Computed values

[HSE06 hybrid DFT] Rb6HgS4 (space group P63mc), Al substituting for Hg, 1 in 4: calculated max. energy gap near E_F = 2.040 eV, total magnetic moment per cell = 1 μ_B, maximum atom-resolved spin moment = 0.017 μ_B
[HSE06 hybrid DFT] BaHgSe2 (space group Pmc21), S substituting for Se (site 4 of 4), 1 in 16: calculated max. energy gap near E_F = 1.596 eV, calculated E_LUMO − E_HOMO = 1.596 eV; vs measured: undoped BaHgSe2 (Pmc21): band gap = 1.56 eV (optical diffuse reflectance spectroscopy)